Calculated properties

[DFT (PBE)] TiGeSi (No. 43): length of lattice vector a = 4.936 angstrom, b lattice parameter = 8.697 angstrom, c-axis lattice parameter = 8.467 angstrom, ρ = 5.430 g cm⁻³, mean nearest-neighbor separation = 2.594 angstrom, minimum first-shell distance around Ti = 2.594 angstrom
[DFT (PBEsol)] GaAlSb₂ (No. 8), uniaxial [100] strain of +3.6%: effective mass of electrons = 0.03 m_0
[DFT (PBE)] HfTaW₄ (No. 216): average volume per atom = 18 Å^3/atom
[GW (G0W0 from PBE)] TaNbO₅ (No. 6), uniaxial [100] strain of +1%: theoretical bandgap = 3.1 eV
[Tersoff (force field)] Ge₇Si₉ (No. 6), -2.4% equibiaxial strain in (010): average volume per atom = 20 Å^3/atom
[PBE0@PBE] MgZnO2 (R-3m): theoretical bandgap = 5.2 eV [expt.: Mg0.5Zn0.5O (alloy): band gap 4.5 eV (film, metastable solid solution)]
[WC] Ti₄CrAlN₂ (No. 187), uniaxial [0001] strain of +0.5%: near-Fermi-level density of states (DOS, window half-width ≈ 0.2 eV) = 0.645 states/eV per atom, spin polarisation in the vicinity of the Fermi level = 0.82 %, highest spin magnetic moment among all atomic sites = 2.459 μ_B
[GW (G0W0 from PBE)] Cd₄SSeTe₂ (No. 156): theoretical minimum direct band gap = 0.710 eV
[DFT (r2SCAN)] HfZr₂Nb₂N₅ (No. 160), uniaxial [0001] strain of -1%: average volume per atom = 11 Å^3/atom
[PBE+D3(BJ)] rock-salt strontium monoselenide (No. 225), uniaxial [001] strain of -2.4%: average volume per atom = 29 Å^3/atom [expt.: unstrained SrSe (Fm-3m): volume 30.23 Å³/atom (diffraction)]
[PBE+D3(BJ)] B₂NP (No. 35), P = 3 GPa: longest center-to-vertex distance in the P coordination polyhedron = 1.848 angstrom, (V − V0)/V0 = -7.866 %
[DFT (r2SCAN)] Ca₂TiSnO₆ (No. 123): average volume per atom = 12 Å^3/atom
[DFT (PBE)] FeCo₂Pt (No. 225) (remark: without LO-TO splitting): highest optical phonon frequency at Γ = 193 cm^-1
[DFT (r2SCAN)] AlB3N4 (Imm2): effective mass of electrons = 0.65 m_0
[SCAN] lanthanum scandium oxide (No. 156) (remark: doubtful: it includes the strain energy of another functional's geometry): heat of formation = -3.7 eV/atom
[GFN1-xTB (tight binding)] SnSi₃ (No. 160): G_Hill = 32.26 GPa, E_Hill = 84.44 GPa, C11 = 117.6 GPa, C12 = 49.76 GPa, C13 = 46.37 GPa, C33 = 144.0 GPa
[DFT (PBEsol)] gamma-trisilicon tetranitride (No. 227), +0.5% equibiaxial strain in (001): average volume per atom = 8 Å^3/atom [expt.: unstrained Si3N4 (P63/m): volume 10.39 Å³/atom (150 K, diffraction)]
[PET-OMat-S (machine-learned potential)] Ba₂CuWO₆ (No. 225): average volume per atom = 14 Å^3/atom [expt.: Ba2CuWO6 (I4/m): volume 13.37 Å³/atom (diffraction)]
[HSE06@PBE] B₆N₅As (No. 8), P = 4 GPa: theoretical minimum direct band gap = 2.189 eV
[GW (G0W0 from PBE)] 1T-hafnium(IV) sulfide: theoretical minimum direct band gap = 2.706 eV
[DFT (r2SCAN)] tetragonal titanium(II) hydride, -1.6% equibiaxial strain in (001): wavenumber of the lowest-lying optical phonon at the Brillouin zone centre (negative if imaginary) = 1108 cm^-1
[PW91] Ga₂CS (No. 156) (remark: doubtful: it includes the strain energy of another functional's geometry): heat of formation = 0.0 eV/atom
[DFT (PBE)] InAlO₃ (No. 167): average volume per atom = 10 Å^3/atom
[DFT (PBEsol)] BaSrHf₂O₆ (No. 123), +0.5% equibiaxial strain in (110): length of lattice vector a = 4.128 angstrom, c-axis lattice parameter = 8.290 angstrom, ρ = 7.967 g cm⁻³, mean nearest-neighbor separation = 2.229 angstrom, minimum first-shell distance around Hf = 2.044 angstrom, longest center-to-vertex distance in the Hf coordination polyhedron = 2.101 angstrom
[DFT (PBEsol)] YScN2 (C2/m), +1.6% uniaxial strain along [100], other dimensions held (remark: without LO-TO splitting): highest optical phonon frequency at Γ = 600 cm^-1
[TPSS] SnSi7C8 (Cm): directionally averaged hole effective mass (harmonic mean) = 0.682 m_0
[r2SCAN+rVV10] IrO2, sheet: work function Φ = 6.7 eV
[PBEsol+D3] 3C-carborundum (No. 216), +0.5% equibiaxial strain in (001): wavenumber of the lowest-lying optical phonon at the Brillouin zone centre (negative if imaginary) = 805.6 cm^-1
[DFT (PBE)] HfZrSi₂O₈ (No. 119): theoretical bandgap = 4.7 eV
[DFT (r2SCAN)] Hf₃TiN₄ (No. 221), +2% equibiaxial strain in (111): average volume per atom = 11 Å^3/atom
[DFT (r2SCAN)] Ge₃Si₃N₈ (No. 6), +1.6% equibiaxial strain in (001): longest center-to-vertex distance in the Ge coordination polyhedron = 1.852 angstrom, relative change in the (001) interplanar spacing = -1.224 %
[LAK] InGa (No. 39), uniaxial [001] strain of +1.2%: near-Fermi-level density of states (DOS, window half-width ≈ 0.2 eV) = 0.192 states/eV per atom